Computed values

Q: What does DFT-LDA give for MgZn3Te4 (P6_3mc)?
A: The computed bandgap energy is 1.5 eV.
In experiments on MgZn3Te4 (alloy, F-43m), the band gap is 2.4 eV (UV-vis-NIR transmittance).

Task: estimate the r2SCAN meta-GGA result for Sr2HfTiO6 (Pmm2) ((001) in-plane biaxial strain of +1.5%).
Answer: longest Sr bond length in the first coordination shell 2.987 Å and relative change in the (001) interplanar spacing -0.910 %

Task: estimate the PBE+D3(BJ) result for post-perovskite magnesium metagermanate (Cmcm) (remark: doubtful: it includes the strain energy of another functional's geometry).
Answer: relative energy E_rel (reference: C2/c structure) 83.44 meV/atom

Q: What does GW (G0W0@LDA) give for WMoTe4 (P-6m2) ((0001) in-plane biaxial strain of +3%)?
A: The computed bandgap energy is 0.7 eV.